Within DFT-PBEsol, ordered Ga0.75Al0.25N (P-43m, No. 215) (biaxially strained by -1% in the (001) plane) (remark: without LO-TO splitting) is found to have a highest zone-center phonon of 701 cm⁻¹.

Within GW (G0W0@PBE), yttrium tantalate (P-4m2, No. 115) (at 16 gigapascals) is found to have a calculated band gap of 3.59 eV. In the lab, YTaO4 (phase not stated) at ambient pressure shows an optical gap of 5.1 eV (absorbance spectrum).

Within vdW-DF-cx, Sr2HfTiO6 (Amm2) (+1.5% biaxial strain in the (001) plane, other dimensions held) is found to have an electron effective mass of 2.66 electron masses.

Within DFT (LDA), Sr2TiMnO6 (P4/mmm, No. 123) (remark: not the ground state) is found to have a volume of 11.0 Å³ per atom.

Within DFT-HSE06, ordered Hg0.5Zn0.5S (R3m, No. 160) is found to have a calculated band gap of 1.16 eV.

Within DFT-PBE, NaLiNi6Ge4 (Immm, No. 71) is found to have a volume of 14.3 Å³ per atom.

zirconium triselenide (P2_1/m, No. 11) (under uniaxial strain of -0.75% in the [100] direction) was studied in r2SCAN+D3(BJ), where its calculated smallest direct gap equals 0.888 eV.

InGa5N3Sb3 (Cm, No. 8) was studied in PET-OMat-S (machine-learned potential), where its volume equals 21.2 Å³ per atom.

Within HSE06@PBE, SiO2 (C2221) (+2% biaxial strain in the (001) plane, other dimensions held) is found to have a calculated smallest direct gap of 7.426 eV. As measured, unstrained SiO2 (P42/mnm) has an optical gap of 8.75 eV (single crystal, 290 K, optical absorption threshold).

Within r2SCAN+rVV10, Ag2CoSn (Pm, No. 6) (without spin polarization) (remark: doubtful: it includes the strain energy of another functional's geometry) is found to have an energy relative to the ferromagnetic start of 367.8 meV per Co atom.

ordered Rb0.4K0.6Cl (C2/m, No. 12) (biaxially strained by +2% in the (001) plane) was studied in SevenNet-0+D3(BJ) (machine-learned potential), where its volume equals 28.8 Å³ per atom.

VW4Si10 (I4/mmm, No. 139) was studied in DFT (LDA), where its density of states within about 0.4 eV of the Fermi level equals 0.216 states/eV per atom.

Within GFN1-xTB (tight binding), B3N2P (Imm2) (+3% shear strain between [001] and [100]) is found to have a lowest optical phonon at the zone centre (negative if imaginary) of 351.9 cm⁻¹.

LaPbAlTiO6 (I-4m2, No. 119) was studied in SCAN, where its calculated band gap equals 2.97 eV.

In5ScN6 (Cm, No. 8) was studied in rSCAN, where its calculated band gap equals 0.68 eV.

CdHgSTe (R3m) (at 1.5 GPa) was studied in DFT-r2SCAN, where its calculated band gap equals 0.00 eV.

Within DFT-PBEsol, alpha-tungsten(VI) oxide (P4/nmm, No. 129) is found to have a lowest optical phonon at the zone centre (negative if imaginary) of -157.9 cm⁻¹.

rock-salt vanadium mononitride was studied in PET-OMat-S (machine-learned potential), where its shear modulus (Hill average) equals 148.0 GPa, its Young's modulus (Hill average) equals 378.1 GPa, its elastic constant C11 equals 573.0 GPa, its elastic constant C12 equals 138.0 GPa, its elastic constant C44 equals 113.9 GPa and its Poisson's ratio (Hill average) equals 0.277. When it is measured, the shear modulus is 142 GPa (NaCl type) and the Young's modulus is 380 GPa (cubic, 298 K). When VN (Fm-3m) is measured, the C11 is 533 GPa (film, line-focus acoustic microscopy), the C12 is 135 GPa (film, line-focus acoustic microscopy) and the Poisson's ratio is 0.256 (film, VRH average of measured elastic constants). When VN (cubic, Fm-3m) is measured, the C44 is 138 GPa (epitaxial single-crystal film on MgO(001), 1.2 um thick, SAW velocity directional variation).

CoPt3Ni2Si3 (P3m1) was studied in DFT (LDA), where its calculated band gap equals 0.00 eV.

ordered Zr0.5Ti0.5Si2 (F222, No. 22) was studied in DFT-PBEsol, where its lattice constant a equals 4.922 Å, its lattice constant b equals 8.418 Å, its lattice constant c equals 8.726 Å, its density equals 4.618 g/cm³, its mean distance to the nearest neighbour equals 2.587 Å and its shortest distance from Si to its first shell of neighbours equals 2.571 Å.

Mg2TiGeO6 (R3, No. 146) was studied in DFT (LDA), where its electron effective mass equals 1.38 electron masses.

RuCoNi (I4mm, No. 107) was studied in SevenNet-l3i5 (machine-learned potential), where its elastic constant C44 equals 157.8 GPa, its Poisson's ratio (Hill average) equals 0.332, its longitudinal speed of sound in a polycrystal equals 5.931 km/s, its transverse speed of sound in a polycrystal equals 2.978 km/s and its elastic Debye temperature equals 437.5 K.

CdPbSn (Fmmm, No. 69) was studied in DFT-PBE (remark: doubtful: it includes the strain energy of another functional's geometry), where its formation energy equals 0.06 eV per atom.

Within SevenNet-0+D3(BJ) (machine-learned potential), LaYAlGaO6 (R3, No. 146) (biaxially strained by -1.5% in the (0001) plane) is found to have a volume of 10.9 Å³ per atom.